First-principles data

trigonal Hf3Ta2NbN6 (P3m1, no. 156) / SCAN+rVV10 / electronic density of states near the Fermi level (within about 0.4 eV): 0.275 states/eV per atom
monoclinic CdZnSSe (Pm, no. 6), point defect Bi_S (site 1 of 4), with 12.5% bismuth / HSE06 (remark: doubtful: a missing or small moment may come from starting with too little spin, or none) / calculated maximum gap around the Fermi energy: 0.561 eV / calculated HOMO-LUMO gap: 0.000 eV / cell spin magnetic moment: 0.000 Bohr magnetons / highest spin moment of any atom: 0.000 Bohr magnetons; vs expt.: Cd0.5Zn0.5S0.5Se0.5 (wurtzite, P63mc): band gap 2.43 eV (film, 300 K, optical transmission)